DFT-r2SCAN gives δ-Al3Ni2 (sheared by +0.75% between the [1-100] and [0001] axes) a density of states within about 0.2 eV of the Fermi level of 0.237 states/eV per atom, an energy relative to the unstrained cell of 0.228 meV/atom and a shear stress of 0.741 GPa. DFT-r2SCAN gives tetragonal CdSe2Sn [P4/mmm] (lattice parameters set to SnGeSe2 values) a density of states within about 0.2 eV of the Fermi level of 0.171 states/eV per atom and a mean Fermi velocity of 7.451 10⁵ m/s. DFT-HSE06 predicts that UBi [Fm-3m] has a density of states within about 0.2 eV of the Fermi level of 0.121 states/eV per atom, a spin polarisation near the Fermi level of 64.23 % and a largest spin moment on one atom of 2.827 μB. As measured, UBi (Fm-3m) has an ordered moment of 3 μB (for U). r2SCAN+D3(BJ) predicts that orthorhombic Li4MgP2 [Cmmm] has a density of states within about 0.2 eV of the Fermi level of 0.201 states/eV per atom. WC gives trigonal NbV5 [P-3m1] (+2% uniaxial deformation along [0001]) a density of states within about 0.2 eV of the Fermi level of 1.720 states/eV per atom. PBEsol+SOC gives cubic Co2Zr [Fd-3m] a density of states within about 0.2 eV of the Fermi level of 1.239 states/eV per atom. DFT-PBEsol predicts that rhombohedral PrRbSe2 [R-3m] (biaxially strained by +1.6% in the (10-10) plane) (remark: doubtful: the cells may be in different spin or electronic states, so their differences needn't come from the stated change) has a density of states within about 0.2 eV of the Fermi level of 1.605 states/eV per atom, a mean Fermi velocity of 0.470 10⁵ m/s and an energy relative to the unstrained cell of -11.16 meV/atom. DFT-r2SCAN predicts that HfTaSe4 [P-3m1] (+0.5% biaxial strain in the (0001) plane) has a density of states within about 0.2 eV of the Fermi level of 0.394 states/eV per atom. DFT-PBEsol gives phi-AgIn2 [I4/mcm] (+1.5% uniaxial strain along [001], other dimensions held) a density of states within about 0.2 eV of the Fermi level of 0.387 states/eV per atom. DFT-PBEsol gives cubic CoFeTaTi [F-43m] (biaxially strained by -1% in the (001) plane) a density of states within about 0.2 eV of the Fermi level of 0.898 states/eV per atom, a mean Fermi velocity of 3.057 10⁵ m/s, a spin polarisation near the Fermi level of 34.15 %, a largest spin moment on one atom of 0.987 μB, a magnetocrystalline anisotropy (positive for an easy axis) of -0.020 meV/atom and a magnetocrystalline anisotropy per volume (positive for an easy axis) of -0.238 MJ/m³. PBEsol+SOC gives hexagonal Co7Pd2 [P-62m] a density of states within about 0.2 eV of the Fermi level of 0.971 states/eV per atom, a largest spin moment on one atom of 1.729 μB and a largest orbital moment on one atom, in size of 0.073 μB. DFT-PBEsol gives cubic Ag7Ge [Fm-3m] (biaxially strained by +0.5% in the (001) plane) a density of states within about 0.2 eV of the Fermi level of 0.273 states/eV per atom, an energy relative to the unstrained cell of 0.130 meV/atom and a mean in-plane stress, positive in tension of 0.348 GPa. r2SCAN+D3(BJ) gives 2H-NbSe2 (+4.5% uniaxial deformation along [1-100]) a density of states within about 0.2 eV of the Fermi level of 0.944 states/eV per atom, an energy relative to the unstrained cell of 17.74 meV/atom and a uniaxial stress, positive in tension of 5.680 GPa. SCAN+rVV10 gives orthorhombic CrN5Nb3Ti [Imm2] a density of states within about 0.2 eV of the Fermi level of 0.483 states/eV per atom, a spin polarisation near the Fermi level of 15.24 % and a largest spin moment on one atom of 2.633 μB. DFT-PBEsol predicts that tetragonal Hg2SbZr [I-4m2] (biaxially strained by -1.6% in the (001) plane) has a density of states within about 0.2 eV of the Fermi level of 0.464 states/eV per atom, a mean Fermi velocity of 4.711 10⁵ m/s, an energy relative to the unstrained cell of 5.968 meV/atom and a mean in-plane stress, positive in tension of -2.918 GPa. r2SCAN+SOC gives tetragonal Pt6TiY [P4/mmm] (sheared by +1.12% between the [110] and [001] axes) a density of states within about 0.2 eV of the Fermi level of 0.496 states/eV per atom, an energy relative to the unstrained cell of 0.675 meV/atom and a shear stress of 1.207 GPa.